First-principles data

With PET-OMat-S (machine-learned potential), we obtain for Au$_4$In$_3$Sn$_3$ in P2/c a ΔE$_f$ of -0.17 eV/atom.
Calculations on SrTe$_4$YZn$_2$ in P2/m with AM05 (remark: doubtful: it includes the strain energy of another functional's geometry) yield a ΔE$_f$ of -0.75 eV/atom.
Calculations on HfSi$_3$Ti$_2$ in P-1 with MS-PBEl (remark: doubtful: it includes the strain energy of another functional's geometry) yield a ΔE$_f$ of -0.72 eV/atom.
With PET-MAD-S 1.6 (machine-learned potential), we obtain for MgBi in P63/mmc a ΔE$_f$ of -0.17 eV/atom.
With DFT (PBEsol), we obtain for Ag$_3$Pt$_2$ in I4/mmm a ΔE$_f$ of 0.03 eV/atom.
Calculations on Bi$_2$Ca$_3$MgN$_2$Zn$_2$ in Pm with hybrid DFT (HSE06) (remark: doubtful: it includes the strain energy of another functional's geometry) yield a ΔE$_f$ of -0.57 eV/atom.
Calculations on B$_7$N$_4$P$_3$ in I-4m2 with BLYP (remark: doubtful: it includes the strain energy of another functional's geometry) yield a ΔE$_f$ of -0.53 eV/atom.
Calculations on Ag$_2$Ca$_2$F$_2$STe in P4mm with r²SCAN+rVV10 yield a ΔE$_f$ of -2.17 eV/atom.
Calculations on CoGa$_5$U in P4/mmm with DFT (PBEsol) yield a ΔE$_f$ of -0.33 eV/atom.
Calculations on Cu$_3$Se$_2$ in Cmcm with DFT (PBEsol) yield a ΔE$_f$ of -0.06 eV/atom. In the lab, Cu3Se2 (P-421m) shows a formation enthalpy of -94.6 kJ/mol (powder, 298.15 K, EMF).
With DFT (r2SCAN), we obtain for CuIn$_8$Ni$_2$Pd in P422 a ΔE$_f$ of -0.19 eV/atom.
With DFT (PBEsol), we obtain for Al$_6$As$_5$BP$_2$ in Imm2 a ΔE$_f$ of -0.31 eV/atom.
With DFT (PBEsol), we obtain for ordered Hf$_{0.5}$Zr$_{0.5}$C in P-3m1 a ΔE$_f$ of -0.89 eV/atom.
With MACE-MPA-0 (machine-learned potential), we obtain for ordered Cd$_{0.25}$Zn$_{0.75}$Se$_{0.5}$Te$_{0.5}$ in R3m a ΔE$_f$ of -0.58 eV/atom.
With DFT (PBEsol), we obtain for MgInSnAs in P4mm a ΔE$_f$ of -0.10 eV/atom.
With PET-OMat-S (machine-learned potential), we obtain for Fe$_8$Hg in I4/mmm a ΔE$_f$ of 0.17 eV/atom.
Calculations on Co5Ni3 in Cmmm with DFT (LDA) (remark: doubtful: it includes the strain energy of another functional's geometry) yield a ΔE$_f$ of 0.03 eV/atom.
Calculations on InBN2 in P3m1 with PET-OMat-S (machine-learned potential) yield a ΔE$_f$ of 0.14 eV/atom.
Calculations on Th2NiSnN2As2 in P-4m2 with rSCAN yield a ΔE$_f$ of -1.13 eV/atom.
Calculations on LaSb in P63/mmc with vdW-DF (remark: doubtful: it includes the strain energy of another functional's geometry) yield a ΔE$_f$ of -1.04 eV/atom. In experiments on LaSb (Fm-3m), the formation enthalpy is -261.1 kJ/mol (300 K, direct-reaction isoperibol calorimetry).
With r²SCAN+D3(BJ), we obtain for LaCdGeI in R-3m a ΔE$_f$ of -1.10 eV/atom.
Calculations on Ga$_2$Mn$_3$O$_8$V in C2/m with PBE+U yield a ΔE$_f$ of -2.18 eV/atom.
Calculations on Pt$_2$Se$_3$Te$_3$V in P3m1 with HSE06+D3(BJ) (remark: doubtful: it includes the strain energy of another functional's geometry) yield a ΔE$_f$ of -0.54 eV/atom.
With BEEF-vdW, we obtain for AgAl$_6$PtRu$_2$ in Amm2 (remark: doubtful: it includes the strain energy of another functional's geometry) a ΔE$_f$ of -0.56 eV/atom.
With DFT (PBEsol), we obtain for La2PtCuAl4 in Amm2 a ΔE$_f$ of -0.67 eV/atom.
Calculations on ordered In$_{0.75}$Ga$_{0.25}$As$_{0.5}$Sb$_{0.5}$ in Amm2 with AM05 (remark: doubtful: it includes the strain energy of another functional's geometry) yield a ΔE$_f$ of -0.14 eV/atom.
Calculations on spinel CuRh$_2$S$_4$ with SCAN (remark: doubtful: it includes the strain energy of another functional's geometry) yield a ΔE$_f$ of -0.60 eV/atom.
With revTPSS, we obtain for SrCu3InTe4 in Ama2 (remark: doubtful: it includes the strain energy of another functional's geometry) a ΔE$_f$ of -0.43 eV/atom.
Calculations on ordered Ga$_{0.5}$Al$_{0.5}$BAs$_2$ in P1 with hybrid DFT (HSE06) yield a ΔE$_f$ of -0.10 eV/atom.
Calculations on TiIr in P4/mmm with RPA@PBEsol (remark: doubtful: it includes the strain energy of another functional's geometry) yield a ΔE$_f$ of -0.87 eV/atom.
With DFT (r2SCAN), we obtain for BaH$_4$Ti in R-3m a ΔE$_f$ of -0.27 eV/atom.
With DFT (r2SCAN), we obtain for CoO$_2$Se$_2$Sr$_2$Zn in P3m1 a ΔE$_f$ of -1.90 eV/atom.